DFT results

With r2SCAN meta-GGA, we obtain for Mn₃Se₄ (space group I4̄2m, #121) a volume of 25 A^3/atom. With vdW-DF3-opt2, we obtain for Na₂CuAlP₂ (space group Ibam, #72) a volume of 18 A^3/atom. With DFT (PBE), we obtain for Cs2Ag2SnS4 (space group Fddd) a volume of 33 A^3/atom. Calculations on Li₂Si₂O₅ (space group C2/c, #15) with r2SCAN meta-GGA yield a volume of 11 A^3/atom. In experiments on Li2Si2O5 (Ccc2), the volume is 11.23 Å³/atom (293 K, diffraction). With PBE+U, we obtain for TlNiF₆ (space group P1̄, #2) a volume of 14 A^3/atom. With r2SCAN+U, we obtain for Hg₂FeWO₆ (space group Imm2, #44) a volume of 14 A^3/atom. With r2SCAN meta-GGA, we obtain for KCrF₄ (space group P6̄2m, #189) a volume of 15 A^3/atom. Calculations on Na₂CeO₃ (space group C2/m, #12) with r2SCAN meta-GGA yield a volume of 14 A^3/atom.